Computed values

At the DFT-LDA level, cubic BN (#216) (uniaxial [111] strain of +3%) shows a strain energy Es of 15.38 meV per atom and a uniaxial stress σ (positive in tension) of 27.69 GPa.
According to AM05, hexagonal Th5Sn3 (#193) (remark: doubtful: the average over energy may be far from the value at the Fermi level itself, and can even change the other way) has a DOS within ~0.4 eV of EF of 0.921 states/eV per atom.
At the GGA-PBEsol level, rhombohedral ZnGeN2 (#160) (at 2.5 GPa) shows a lowest optical-branch frequency at the BZ center (negative for an imaginary mode) of 118.1 cm⁻¹.
According to GGA-PBEsol, monoclinic Fe3Se4 (#12) has a magnetization M of 0.42 Bohr magnetons per atom. In the lab, Fe3Se4 (C2/m) shows a saturation moment per atom of 0.1671 μB (powder, experimental value quoted from Tewari 2020).
At the PET-OMat-S (machine-learned potential) level, Ge2Sb2Te5 (Cm) shows a mean atomic volume of 32.3 A^3/atom.
According to rev-vdW-DF2, orthorhombic ordered BaZr0.5Ti0.5O3 (#38) ((001) plane strained biaxially by +1.5%) has a computed band-gap energy of 2.80 eV. As measured, unstrained BaZr0.5Ti0.5O3 (alloy, Pm-3m) has a band gap of 3.3 eV (diffuse reflectance).
At the SevenNet-0 (machine-learned potential) level, trigonal Mg4CdZnO6 (#164) (uniaxial [11-20] strain of -1%) shows a strain energy Es of 0.625 meV per atom and a uniaxial stress σ (positive in tension) of -1.938 GPa.
According to HSEsol, GeSi3 (P-4m2) has a computed band-gap energy of 0.85 eV.
According to PET-OMat-S+D3(BJ) (machine-learned potential), cubic InN has a mean atomic volume of 15.8 A^3/atom. Measurements on InN (P63mc) find a volume of 15.39 Å³/atom (diffraction).
According to GGA-PBEsol, cubic AlLaO3 (Pm-3m) (+3% uniaxial strain along [110], other dimensions held) has an electron effective mass m* of 0.52 m0.
According to CHGNet 0.3.0 (machine-learned potential), cubic MnZn (#221) has a bulk modulus K of 37 GPa.
According to GGA-PBE, Y2O3 (P-3m1) (on the lattice of La2O3) has an elastic stiffness constant C11 of 105.7 GPa, an elastic stiffness constant C12 of 29.59 GPa, an elastic stiffness constant C13 of 23.75 GPa, an elastic stiffness constant C33 of 99.48 GPa and an elastic stiffness constant C44 of 20.93 GPa.
At the GGA-PBE level, monoclinic Ti4B3C (#6) ((001) plane strained biaxially by +1.6%) shows a longest B–X distance (X = first-shell neighbor) of 1.797 Å and a strain component in the direction normal to (001) of -0.765 %.
According to GGA-PBE, trigonal KScMo2O8 (#164) (at 1.5 GPa) has a mean atomic volume of 17.4 A^3/atom.
At the rVV10 level, monoclinic ZrMoS4 (#10) shows a mean S-site bond distance (CN = 3) of 2.523 Å.
According to GGA-PBE, orthorhombic FeCo (#74) has an enthalpy of formation of -0.04 eV/atom.
At the GGA-PBEsol level, SnGe (R-3m) (+1.5% biaxial strain in the (0001) plane) shows a strain component in the direction normal to (0001) of -0.808 %.
At the HSEsol level, cubic PbHfO3 (starting symmetry: Pmmm) shows a computed band-gap energy of 3.42 eV. Experimentally, PbHfO3 (perovskite, Pbam) has a band gap of 3.4 eV (optical measurement).
At the GGA-PBE level, wurtzite CdSe (#186) shows an a of 4.388 Å, a c lattice constant of 7.160 Å, a mass per unit volume of 5.325 g/cm^3, a mean nearest-neighbour distance of 2.685 Å, a shortest Se–neighbor distance in the first coordination shell of 2.685 Å and a longest Se–X distance (X = first-shell neighbor) of 2.691 Å. In the lab, CdSe (P63mc) shows a = 4.3, c = 7.01 Å (wurtzite, 300 K) and a density of 5.684 g/cm³ (hexagonal 6mm).
At the GGA-PBEsol level, monoclinic KInP2S7 (#5) (+3% biaxial (010) strain at constant perpendicular cell length) (remark: doubtful) shows a reciprocal of the direction-averaged inverse hole effective mass of 1.267 m0.
According to PET-MAD-S 1.6 (machine-learned potential), rhombohedral ordered Hg0.5Zn0.5S0.5Te0.5 (#160) (at 8 GPa) has a lowest optical-branch frequency at the BZ center (negative for an imaginary mode) of 28.08 cm⁻¹.
According to RPBE, orthorhombic NaBF4 (+1% biaxial (100) strain at constant perpendicular cell length) has a strain energy Es of 0.455 meV per atom and an avg. in-plane stress (+ = tension) of 0.510 GPa.
According to PBE+D3(BJ), monoclinic W3VS2Se6 (#6) has a computed band-gap energy of 0.00 eV.
At the GGA-PBE level, orthorhombic ordered Ga0.5Al0.5N (#26) shows a computed minimum direct band gap of 2.849 eV.